Computed values

Compound	Space group	Case	Functional	Result	experimental value
TiLi	P4/nmm	-	GGA-PBEsol	mass density 2.531 g cm⁻³; average nearest-neighbor distance 2.756 Å; unit cell dimension a 2.791 Å; lattice constant c 9.230 Å; average nearest-neighbor distance at the 12-coordinate Li site 3.029 Å	-
β-HgS	-	-	MACE-MPA-0 (machine-learned potential)	mean atomic volume 27.1 Å^3/atom	volume 25.05 Å³/atom (diffraction)
MgSiO$_3$ post-perovskite	#63	under 1.5 GPa pressure	GGA-PBEsol	mean atomic volume 8.2 Å^3/atom	MgSiO3 (Pbca) at ambient pressure: volume 10.39 Å³/atom (diffraction)
In$_2$GaTeSe$_2$	#8	-	N12	electron effective mass m* 0.10 m0	-